Computed values

Within DFT (PBEsol), Au4Cr in I4/m is found to have a N(E) within ~0.2 eV of E_F of 0.503 states/eV per atom, a near-E_F spin polarization of 27.78 % and a maximum local spin moment of 3.613 μB. When it is measured, the ordered moment is 3.2 μB (Au4X structure, for Cr, literature magnetic measurement).
A sheet of FeS in P4/nmm (1 layer) was studied in rev-vdW-DF2, where its heat of formation equals -0.54 eV/atom.
Within DFT-LDA, a neutral As vacancy (next to 1 Al and 3 B) in AlBAs2 in R3m (28-atom cell, from the pure elements) is found to have a ΔE_f of 3.84 eV.
Within DFT (PBEsol), a vanadium atom occupying a Si lattice site in willemite-II Si3N4 (substituted fraction x = 1/12) (remark: doubtful: it includes the strain energy of another functional's geometry) is found to have a substitution energy of 1.92 eV.
Within PBE+D3(BJ), ordered GaSe0.75S0.25 in P3m1 is found to have an a of 3.736 Å and a lattice parameter c of 15.91 Å.
Within DFT (PBEsol), a neutral C_{i} center in diamond (C) (54-atom host supercell) is found to have a total magnetic moment per cell of 0.000 μB and a maximum local spin moment of 0.386 μB.
BiSbSeS2 in R3m was studied in PET-OMat-S+D3(BJ) (machine-learned potential), where its heat of formation equals -0.39 eV/atom.
A (11-20) slab of AlNi (approximately 8 Å thick, {110} in cubic notation, with indium replacing the outermost aluminum) was studied in DFT (PBE), where its average nearest-neighbor distance equals 2.466 Å, its out-of-plane distance between the outermost atoms equals 7.915 Å and its minimum distance d_min from a substitution site to any atom in the rest of the slab equals 2.632 Å.
the (001) orthorhombic SnTi3 surface (film 7.0 angstroms in thickness) was studied in DFT (PBEsol), where its N(E) within ~0.2 eV of E_F equals 1.812 states/eV per atom.
A sheet of Sn2S3Se in Cm (1 layer) was studied in optB86b-vdW, where its calculated band gap equals 1.12 eV.
Cd2SeTe in R3m was studied in DFT (PBEsol) (remark: doubtful: the gap is so narrow that the bands may be crossed or inverted), where its calculated E_g^dir equals 0.116 eV.
alpha-LiAlO2 in R-3m was studied in DFT (PBE), where its volume equals 8.2 Å^3/atom. Experiment gives LiAlO2 (P41212) a volume of 10.43 Å³/atom (345 K, diffraction).